Simulation summary

[r²SCAN+U] Ba2MgCoV2F14 (C2/c): ΔEf = -3.48 eV atom⁻¹
[r2SCAN meta-GGA] BeCdGe2Sb4 (I-4): ΔEf = 0.02 eV atom⁻¹
[r2SCAN meta-GGA] La2SnAs (Cmcm): ΔEf = -1.36 eV atom⁻¹
[r²SCAN+rVV10] Na3NdBr6 (R-3): ΔEf = -1.91 eV atom⁻¹
[r2SCAN meta-GGA] MgTi3N4 (Cmmm): ΔEf = -1.77 eV atom⁻¹
[r²SCAN+rVV10] 3R-niobium(IV) sulfide (R3m): ΔEf = -1.22 eV atom⁻¹ [lab value: NbS2 (phase not stated): formation enthalpy = -356 kJ/mol (298.15 K)]
[r2SCAN meta-GGA] Zr6CoAl2 (P-62m): ΔEf = -0.33 eV atom⁻¹
[r2SCAN meta-GGA] Mg6Rh5 (I4/mmm): ΔEf = -0.46 eV atom⁻¹
[optB86b-vdW] Y4Sb3 (R-3m), no spin: ΔEf = -0.95 eV atom⁻¹
[r2SCAN meta-GGA] YZrN2 (R-3m): ΔEf = -1.98 eV atom⁻¹
[r2SCAN meta-GGA] SrZn2O3 (Immm): ΔEf = -2.06 eV atom⁻¹
[r2SCAN meta-GGA] Ge(TeO3)2 (P21/c): ΔEf = -1.32 eV atom⁻¹
[r2SCAN meta-GGA] Sm2MgCu2 (P4/mbm): ΔEf = -0.22 eV atom⁻¹
[HSE06 hybrid DFT] LaCuOTe (lanthanum copper oxytelluride) (P4/nmm): ΔEf = -2.08 eV atom⁻¹
[r2SCAN meta-GGA] Cu2BeGeS4 (I-4): ΔEf = -0.62 eV atom⁻¹
[r2SCAN meta-GGA] Lu6UO12 (R-3): ΔEf = -3.80 eV atom⁻¹
[r2SCAN meta-GGA] Cu2FeGeSe4 (I-42m): ΔEf = -0.33 eV atom⁻¹
[r²SCAN+rVV10] CuAlSeS (I212121): ΔEf = -0.85 eV atom⁻¹
[r2SCAN meta-GGA] Sc3Te2Se2 (C2/m): ΔEf = -1.67 eV atom⁻¹
[r2SCAN meta-GGA] Ba5Mg4Zn4 (I4/m): ΔEf = -0.13 eV atom⁻¹
[optB86b-vdW] AlB2-type tantalum diboride (P6/mmm): ΔEf = -0.66 eV atom⁻¹ [lab value: formation enthalpy = -52 kcal/mol (AlB2 type, 298 K)]
[r²SCAN+rVV10] La6TbSe8 (Fm-3m): ΔEf = -2.27 eV atom⁻¹
[r2SCAN meta-GGA] Lu2CdS4 (Fd-3m): ΔEf = -1.92 eV atom⁻¹
[r²SCAN+rVV10] Sc3P (Pnma): ΔEf = -0.91 eV atom⁻¹
[r2SCAN meta-GGA] Sr3Au8Sn3 (Pnnm): ΔEf = -0.60 eV atom⁻¹
[r2SCAN meta-GGA] LiNiO2 (lithium nickel dioxide) (C2/m): ΔEf = -1.54 eV atom⁻¹ [lab value: LiNiO2 (R-3m): formation enthalpy = -593.2 kJ/mol (powder, 298 K, high-temperature oxide melt drop solution calorimetry)]
[r2SCAN meta-GGA] ScZr4Te8 (C2/m): ΔEf = -1.15 eV atom⁻¹
[r2SCAN meta-GGA] ordered Ta0.5Nb1.5InC (P3m1): ΔEf = -0.51 eV atom⁻¹
[HSE06+D3] PtS2 (platinum disulphide) (P-3m1): ΔEf = -0.42 eV atom⁻¹ [lab value: formation enthalpy = -26 kcal/mol, or -0.376 eV/atom (298 K)]
[r2SCAN meta-GGA] Sc2GeTe4 (R-3m): ΔEf = -0.97 eV atom⁻¹
[HSEsol] In2TeS4 (I4/m): ΔEf = -0.45 eV atom⁻¹
[HSE06 hybrid DFT] Cu2BeGeTe4 (I-4): ΔEf = -0.28 eV atom⁻¹